First-principles data

When BaTiSi3O9 (P-6c2) is measured, the volume is 13.31 Å³/atom (diffraction). Calculations on benitoite (BaTiSi$_{3}$O$_{9}$) with r2SCAN+rVV10 yield a volume per atom of 13 Å3/atom.
With PBEsol, we obtain for Lu$_{6}$CoBi$_{2}$ (P$\bar{6}$2m, #189) a volume per atom of 25 Å3/atom.
Calculations on PbNb6Te8 (P-3) with r2SCAN yield a volume per atom of 25 Å3/atom.
With r2SCAN+rVV10, we obtain for CoSeI (Pmmn, #59) a volume per atom of 24 Å3/atom.
With r2SCAN, we obtain for Nd$_{5}$AsS$_{5}$ (C2/m, #12) a volume per atom of 27 Å3/atom.
Experimentally, AgAsS2 (R-3) has a volume of 21.44 Å³/atom (diffraction). With r2SCAN+rVV10, we obtain for trechmannite (AgAsS$_{2}$) a volume per atom of 21 Å3/atom.
With r2SCAN, we obtain for Y$_{5}$P$_{4}$Se (Immm, #71) a volume per atom of 23 Å3/atom.
Measurements on CuSr2TeO6 (I4/m) find a volume of 12.49 Å³/atom (diffraction). With r2SCAN, we obtain for double perovskite CuSr2TeO6 a volume per atom of 13 Å3/atom.
With HSE06, we obtain for Li$_{3}$MoN$_{3}$ (Cmc2$_{1}$, #36) a volume per atom of 11 Å3/atom.
With r2SCAN, we obtain for Co$_{7}$Pd$_{6}$ (R$\bar{3}$m, #166) a volume per atom of 13 Å3/atom.
Calculations on TiV$_{5}$C$_{4}$ (C2/m, #12) with r2SCAN yield a volume per atom of 10 Å3/atom.
Calculations on MnBr$_{2}$ (P$\bar{3}$m1, #164) with r2SCAN+U+rVV10 yield a volume per atom of 27 Å3/atom.
Calculations on Sc$_{2}$GeTe (R$\bar{3}$m, #166) with r2SCAN+rVV10 yield a volume per atom of 23 Å3/atom.
Calculations on Ba$_{6}$SnO$_{2}$ (C2/m, #12) with r2SCAN+rVV10 yield a volume per atom of 41 Å3/atom.
Calculations on Cu$_{3}$CdO$_{4}$ (Pm$\bar{3}$n, #223) with r2SCAN+U yield a volume per atom of 11 Å3/atom.
Experiment gives BaZn2Sn2 (P4/nmm) a volume of 24.92 Å³/atom (diffraction). With r2SCAN, we obtain for BaZn$_{2}$Sn$_{2}$ (P4/nmm, #129) a volume per atom of 26 Å3/atom.
Calculations on Na$_{2}$MgSnTe$_{4}$ (I$\bar{4}$2m, #121) with r2SCAN+rVV10 yield a volume per atom of 31 Å3/atom.
With r2SCAN, we obtain for In$_{11}$Se$_{16}$ (P$\bar{4}$m2, #115) a volume per atom of 28 Å3/atom.
Calculations on TiSnSi (C2/c, #15) with r2SCAN yield a volume per atom of 18 Å3/atom.
As measured, YCuW2O8 (P2/c) has a volume of 12.21 Å³/atom (diffraction). With HSE06, we obtain for YCuW2O8 (P2/c) a volume per atom of 12 Å3/atom.
Calculations on Cu$_{3}$Co$_{3}$Te$_{2}$O$_{12}$ (R$\bar{3}$, #148) with r2SCAN+U yield a volume per atom of 11 Å3/atom.
With r2SCAN+rVV10, we obtain for W$_{2}$O$_{3}$I$_{4}$ (C2/m, #12) a volume per atom of 27 Å3/atom.
Calculations on Y$_{4}$Ni$_{3}$Ir (Pmm2, #25) with r2SCAN yield a volume per atom of 21 Å3/atom.
Calculations on CrGeO$_{4}$ (I4$_{1}$md, #109) with r2SCAN yield a volume per atom of 9 Å3/atom.